In3 Pd2 Y3 in P-62m, no. 189, (11-21) facet / r2SCAN / r²SCAN adsorption energy of H: -0.717 eV / ΔE_CO* (r2SCAN): -1.38 eV / ΔE(H*) − ΔE(CO*) computed with r2SCAN: 0.67 eV
Er4 Hg1 Ru1 in F-43m, no. 216 / r2SCAN+rVV10 (remark: 4f moments left out) / total magnetic moment per atom: 0.00 μB per atom
Hf5Te4 in I4/m / r2SCAN / total magnetic moment per atom: 0.00 μB per atom
Al1 In1 P2 in P-4m2, no. 115, substitutional silver impurity at the indium site / the study of a defect (r2SCAN, against HSE06's band edges, with one trapped carrier's self-interaction removed) / mid-gap defect formation energy in the most favourable chemical-potential limit: 1.51 eV
Al2 Mg2 S1 Se4 in P-3m1, no. 164 / a hybrid's calculation of manganese's light (HSE06 ΔSCF on r2SCAN+U's structure, scaled to measurement) / photon energy of Mn(II) emission: 1.734 eV
Gd2 Hg1 in Pnma, no. 62 / r2SCAN+rVV10 / formation enthalpy: -0.41 eV per atom
Hg1 S2 Y4 in Cmcm, no. 63 / PBEsol / total magnetic moment per atom: 0.00 μB per atom
La2 O5 Sn1 in Pnma, no. 62, (101) facet / r2SCAN / γ<sub>surf</sub>: 0.91 J/m²
Ba3 O5 V1 in I4/mcm, no. 140 / r2SCAN+U+rVV10 / mean atomic volume: 17.2 Å³ per atom
BN in F-43m / r2SCAN / G: 403 GPa / tensile modulus: 901 GPa; vs observed: shear modulus = 405 GPa (cubic, polycrystal, 298 K, binderless sintered, grain size 2-12 um), Young's modulus = 850 GPa (cubic, ceramic, 298 K)
Gd3Al5O12 in Ia-3d, U: 5, valence: 3 / r2SCAN+U, with Gd³⁺ and U = 5 eV / r2SCAN+U bandgap with 4f electrons treated as valence: 4.53 eV
Cu1 Mg1 O4 V1 in Cmcm, no. 63 / HSE06 / calculated bandgap energy: 2.64 eV
Ge3 O8 Si1 in P3<sub>2</sub>21, no. 154 / r2SCAN / bulk elastic modulus: 43 GPa
Au1 Rh2 Zr1 in P4/mmm, no. 123, (110) facet / r2SCAN / E<sub>vac</sub> − E<sub>F</sub>: 4.28 eV
Bi2GeO5 in Cmc21 / HSE06 / calculated E<sub>g</sub>^dir: 3.87 eV / calculated E<sub>gap</sub> with SO coupling: 3.59 eV / volumetric mass density: 7.96 g/cm3 / decomposition energy ΔE<sub>d</sub> (compound minus competing phases): 20 meV atom⁻¹; vs observed: Bi2GeO5 (orthorhombic, Cmc21): optical gap = 3.35 eV (powder, nanostructure, from absorption edge near 370 nm, nanosheet microflowers, UV-vis diffuse reflectance)
Si2Te in Pmmn / r2SCAN / total magnetic moment per atom: 0.00 μB per atom
La2Te2S in Pnma / HSE06 / calculated bandgap energy: 0.68 eV
Mg2ZnSeS2 in Cmc21 / a hybrid's calculation of manganese's light (HSE06 ΔSCF on r2SCAN+U's structure, scaled to measurement) / photon energy of Mn(II) emission: 2.203 eV
Ga4 Ge1 Sb2 Te1 in I-42m, no. 121, (211) facet / r2SCAN / γ<sub>surf</sub>: 0.65 J/m²
P1 Se4 Th5 in C2/m, no. 12 / r2SCAN / formation enthalpy: -1.75 eV per atom
BiInS2 in P21/m, (11-1) surface / r2SCAN / ionization energy: 5.11 eV
As2 Te1 Y3 in P-3m1, no. 164, carbon interstitial defect / r2SCAN+rVV10 (remark: sensitive to the k-mesh) / E<sub>b</sub> of one added C atom: -2.62 eV
Cu1 Hf7 Pd16 Sn8 in Fm-3m, no. 225 / r2SCAN / mean atomic volume: 17.4 Å³ per atom
Ba2Sb2O7 in P-1 / derived from HSE06, and from the study of self-trapping (r2SCAN, with the carrier's self-interaction removed) / calculated band gap minus the self-trapped hole level depth: 0.97 eV